{"compound": "Ni2Cu3", "space_group": "C2/m", "system": "under biaxial strain of +2.4% in the (001) plane", "method": "PET-OMat-S (machine-learned potential)", "energy relative to the unstrained cell [meV/atom]": 8.612, "mean in-plane stress, positive in tension [GPa]": 4.807}
{"compound": "CoNiGeSi", "space_group": "Pmmm", "system": "at 12 GPa", "method": "rSCAN", "density of states within about 0.2 eV of the Fermi level [states/eV per atom]": 0.484, "mean Fermi velocity [10⁵ m/s]": 5.039}
{"compound": "PdNiSi2", "space_group": "Pmc21", "method": "r2SCAN meta-GGA", "remark": "doubtful: it includes the strain energy of another functional's geometry", "formation energy [eV per atom]": -0.48}
{"compound": "Au2AgSn", "space_group": "P-6m2", "method": "SevenNet-l3i5 (machine-learned potential)", "volume [Å³ per atom]": 22.6}
{"compound": "Ni9Ga3C", "space_group": "P4/mmm", "system": "under biaxial strain of -0.75% in the (001) plane", "method": "DFT (PBE)", "strain normal to the (001) plane [%]": 0.991}
{"compound": "Li4PtPdF12", "space_group": "R-3m", "method": "DFT (PBE)", "formation energy [eV per atom]": -1.92}
{"compound": "buetschliite (K2CaC2O6)", "method": "DFT (PBEsol)", "static dielectric constant": 7.2}
{"compound": "GeSi2O6", "space_group": "C222", "system": "uniaxially strained by +1.5% along [010], zero transverse strain", "method": "DFT (PBE)", "energy relative to the unstrained cell [meV/atom]": 1.336, "uniaxial stress, positive in tension [GPa]": 2.142}
{"compound": "Pb2NbSnO6", "space_group": "Pmm2", "method": "MACE-MPA-0 (machine-learned potential)", "volume [Å³ per atom]": 16.1}
{"compound": "cubic perovskite SrNbO3", "space_group": "Pm-3m", "method": "DFT (PBE)", "volume [Å³ per atom]": 13.4, "measured": "SrNbO3 (Pnma): volume = 13.07 Å³/atom (diffraction)"}
{"compound": "orthorhombic tridymite (SiO2)", "space_group": "C2221", "system": "+1.5% uniaxial strain along [010]", "method": "DFT (PBEsol)", "lowest optical phonon at the zone centre (negative if imaginary) [cm⁻¹]": 46.18, "mean electronic relative permittivity": 2.202, "long-wavelength refractive index (mean over directions)": 1.484, "measured": "unstrained SiO2 (amorphous): electronic permittivity = 2.25; unstrained SiO2 (amorphous, fused quartz): refractive index = 1.46 (visible)"}
{"compound": "zinc blende InAs", "space_group": "F-43m", "system": "uniaxially strained by +1.5% along [111], zero transverse strain", "method": "DFT-LDA", "energy relative to the unstrained cell [meV/atom]": 1.715, "uniaxial stress, positive in tension [GPa]": 1.570}
{"compound": "ordered W0.5Mo0.5O3", "space_group": "Fm-3m", "method": "PET-OMat-S (machine-learned potential)", "lowest optical phonon at the zone centre (negative if imaginary) [cm⁻¹]": -182.3}
{"compound": "Li2InBiS4", "space_group": "C2/m", "method": "PET-MAD-S 1.6+D3(BJ) (machine-learned potential)", "lowest optical phonon at the zone centre (negative if imaginary) [cm⁻¹]": 69.31}
{"compound": "Ag4ClI3", "space_group": "P3m1", "method": "PBE+D3(BJ)", "lattice constant a [Å]": 4.402, "lattice constant c [Å]": 14.01, "density [g/cm³]": 5.987, "mean distance to the nearest neighbour [Å]": 2.784}
{"compound": "ordered Ta0.5Nb0.5Cr2", "space_group": "F-43m", "method": "DFT (PBEsol)", "formation energy [eV per atom]": -0.08}